Computed values

DFT (r2SCAN) predicts that Mg2ScCr3S8 in R-3m has a magnetic moment of 0.00 μB per atom.

r2SCAN+U gives LaNiPuO6 in P-31c a magnetic moment of 0.00 μB per atom.

r2SCAN+U gives CsPb2PuO6 in R3 a magnetic moment of 0.00 μB per atom.

r2SCAN+U+rVV10 gives Cs2HgMnCl6 in Fm-3m a magnetic moment of 0.00 μB per atom.

DFT (r2SCAN) gives Pd2RuF8 in C2/m a magnetic moment of 0.00 μB per atom.

r2SCAN+U gives CuZn2TeO6 in P21/c a magnetic moment of 0.00 μB per atom.

r2SCAN+rVV10 predicts that Tl3U3NpS8 in R-3m has a magnetic moment of 0.80 μB per atom.

DFT (r2SCAN) predicts that Mn2ZnN in C2/m has a magnetic moment of 0.00 μB per atom.

r2SCAN+rVV10 predicts that K2UZr2Te6 in C2/m has a magnetic moment of 0.00 μB per atom.

Measurements on Ba2CoWO6 (Fm-3m) find a saturation moment per atom of 0.21 μB (in a saturating field, 1.6 K, pulsed-field magnetization). r2SCAN+U gives double perovskite Ba2CoWO6 a magnetic moment of 0.00 μB per atom.

r2SCAN+rVV10 gives La7C3I10 in P-1 a magnetic moment of 0.02 μB per atom.

r2SCAN+U gives fluor-buergerite (NaFe3Al6Si6O21(BO3)3F) a magnetic moment of 0.10 μB per atom.

DFT (r2SCAN) predicts that LiSrHg2F8 in P-1 has a magnetic moment of 0.08 μB per atom.

DFT (r2SCAN) gives FeRhAl2 in P4/mmm a magnetic moment of 0.00 μB per atom.

r2SCAN+rVV10 predicts that Na2PuZrTe4 in P2/m has a magnetic moment of 0.00 μB per atom.

r2SCAN+U predicts that NiMnO2(OH) in Cmc21 has a magnetic moment of 0.00 μB per atom.

DFT (r2SCAN) predicts that Fe3InSnS2 in R-3m has a magnetic moment of 1.00 μB per atom.

DFT (r2SCAN) predicts that HfTiNbZn in P4mm has a magnetic moment of 0.00 μB per atom.

r2SCAN+U predicts that Y5W2O12 in C2/m has a magnetic moment of 0.05 μB per atom.

r2SCAN+rVV10 gives KSr2PuCl8 in P2/m a magnetic moment of 0.42 μB per atom.

DFT (r2SCAN) predicts that Y2Sc4Ge3O2 in I4/mmm has a magnetic moment of 0.08 μB per atom.

DFT (r2SCAN) gives Na2U2VS6 in C2/m a magnetic moment of 0.64 μB per atom.

r2SCAN+U+rVV10 gives Ca2MnSnCl8 in P2/m a magnetic moment of 0.00 μB per atom.

r2SCAN+U+rVV10 gives Cr(BF4)2 in C2/m a magnetic moment of 0.00 μB per atom.